Simulation summary

Hg-1223 (Cu3Ca2Ba2HgO8), (100)-plane biaxial strain: -0.75% | DFT (PBEsol) | lattice parameter c 15.84 Å | theoretical density 6.227 g/cm^3 | mean distance to the closest neighbouring atom 2.093 Å | d_min(Ba–first shell) 2.705 Å | maximum distance from Ba to its first-shell neighbors 2.861 Å | out-of-plane strain normal to (100) 0.483 % [measured: unstrained Cu3Ca2Ba2HgO8 (Hg-1223, P4/mmm): a = 3.86, c = 15.7 Å]
HfBa2S4 [I4/mmm, No. 139], (100)-plane biaxial strain: -1.5% | DFT (PBE) | lattice parameter c 15.55 Å | theoretical density 5.081 g/cm^3 | mean distance to the closest neighbouring atom 2.647 Å | maximum distance from Ba to its first-shell neighbors 3.513 Å | out-of-plane strain normal to (100) 0.704 % [measured: unstrained HfBa2S4 (I4/mmm): a = 4.834, c = 15.842 Å (powder X-ray diffraction)]
Ag4SbAs [P4mm], +3% uniaxial strain along [100] | DFT (PBE) | lattice parameter c 6.730 Å | theoretical density 8.453 g/cm^3 | mean distance to the closest neighbouring atom 2.769 Å | d_min(Sb–first shell) 2.748 Å | maximum distance from Sb to its first-shell neighbors 3.031 Å | average strain perpendicular to the loading direction -1.106 %
Sc2V2GeSi [P4mm], -2% uniaxial strain along [100] | DFT (PBE) | lattice parameter c 7.202 Å | theoretical density 4.783 g/cm^3 | mean distance to the closest neighbouring atom 2.631 Å | d_min(Ge–first shell) 2.608 Å | maximum distance from Ge to its first-shell neighbors 2.913 Å | average strain perpendicular to the loading direction 0.998 %
SnHfSr2O6 [P4/m, No. 83], under uniaxial strain of +0.8% in the [100] direction | DFT (PBE) | lattice parameter c 4.172 Å | theoretical density 6.772 g/cm^3 | mean distance to the closest neighbouring atom 2.195 Å | d_min(Sn–first shell) 2.073 Å | maximum distance from Sn to its first-shell neighbors 2.086 Å | average strain perpendicular to the loading direction -0.195 %
Au4V [I4/m, No. 87], (110)-plane biaxial strain: -1.2% | DFT (PBE) | lattice parameter c 3.995 Å | theoretical density 16.35 g/cm^3 | mean distance to the closest neighbouring atom 2.830 Å | d_min(V–first shell) 2.837 Å | maximum distance from V to its first-shell neighbors 2.953 Å | out-of-plane strain normal to (110) 1.610 % [measured: unstrained Au4V (Ni4Mo type, I4/m): c = 3.98 Å (ordered, body-centred tetragonal cell)]
TlAuO2 [R-3m, No. 166] | DFT (PBE) (remark: doubtful) | lattice parameter c 17.87 Å | average Au-site bond length (6 nearest neighbors) 2.608 Å
LuOs3B2 [P6/mmm], -1.6% biaxial strain in the (10-10) plane | r2SCAN meta-GGA | lattice parameter c 2.963 Å | theoretical density 16.48 g/cm^3 | mean distance to the closest neighbouring atom 2.302 Å | d_min(B–first shell) 2.169 Å | maximum distance from B to its first-shell neighbors 2.170 Å | out-of-plane strain normal to (10-10) 1.549 % [measured: unstrained LuOs3B2 (hexagonal CeCo3B2 type, P6/mmm): a = 5.457, c = 3.052 Å]
tetragonal perovskite lead titanium oxide, under uniaxial strain of +2.4% in the [100] direction | DFT (PBE) | lattice parameter c 4.671 Å | theoretical density 7.168 g/cm^3 | mean distance to the closest neighbouring atom 1.995 Å | d_min(O–first shell) 1.744 Å | maximum distance from O to its first-shell neighbors 2.024 Å | average strain perpendicular to the loading direction -1.218 % [measured: unstrained PbTiO3 (macedonite, tetragonal, P4mm): density 7.82 g/cm³ (natural mineral); unstrained PbTiO3 (tetragonal perovskite, P4mm): a = 3.903, c = 4.152 Å]
NbVO4 [I-4m2, No. 119], (100)-plane biaxial strain: +1% | DFT (PBEsol) | lattice parameter c 9.731 Å | theoretical density 4.761 g/cm^3 | mean distance to the closest neighbouring atom 1.967 Å | d_min(O–first shell) 1.960 Å | maximum distance from O to its first-shell neighbors 2.038 Å | out-of-plane strain normal to (100) -0.903 %
InAgTi2 [P4mm, No. 99], under uniaxial strain of +1% in the [100] direction | DFT-LDA | lattice parameter c 6.401 Å | theoretical density 7.789 g/cm^3 | mean distance to the closest neighbouring atom 2.770 Å | d_min(Ti–first shell) 2.715 Å | maximum distance from Ti to its first-shell neighbors 3.367 Å | average strain perpendicular to the loading direction -0.666 %
AlGaO3 [R3c, No. 161], (10-10)-plane biaxial strain: +0.75% | DFT (PBEsol) | lattice parameter c 13.30 Å | theoretical density 5.221 g/cm^3 | mean distance to the closest neighbouring atom 1.889 Å | d_min(Al–first shell) 1.879 Å | maximum distance from Al to its first-shell neighbors 1.983 Å | out-of-plane strain normal to (10-10) -0.506 %
InAg [P4/mmm, No. 123], (100)-plane biaxial strain: -0.5% | DFT (PBEsol) | lattice parameter c 4.164 Å | theoretical density 9.339 g/cm^3 | mean distance to the closest neighbouring atom 3.015 Å | d_min(Ag–first shell) 3.015 Å | maximum distance from Ag to its first-shell neighbors 3.106 Å | out-of-plane strain normal to (100) 0.963 %
ordered Sn0.25Si0.25Ge0.5 [R3m, No. 160], (10-10)-plane biaxial strain: +1% | DFT (PBEsol) | lattice parameter c 40.90 Å | theoretical density 4.829 g/cm^3 | mean distance to the closest neighbouring atom 2.486 Å | d_min(Ge–first shell) 2.403 Å | maximum distance from Ge to its first-shell neighbors 2.668 Å | out-of-plane strain normal to (10-10) -0.631 %
InGaNAs [R3m], -3% uniaxial strain along [11-20] | DFT (PBEsol) | lattice parameter c 19.98 Å | theoretical density 6.155 g/cm^3 | mean distance to the closest neighbouring atom 2.220 Å | d_min(In–first shell) 2.175 Å | maximum distance from In to its first-shell neighbors 2.175 Å | average strain perpendicular to the loading direction 0.877 %
TiMo3N4 [P-6m2], -0.8% uniaxial strain along [11-20] | DFT (PBEsol) | lattice parameter c 11.25 Å | theoretical density 8.396 g/cm^3 | mean distance to the closest neighbouring atom 2.127 Å | d_min(Mo–first shell) 2.115 Å | maximum distance from Mo to its first-shell neighbors 2.217 Å | average strain perpendicular to the loading direction 0.182 %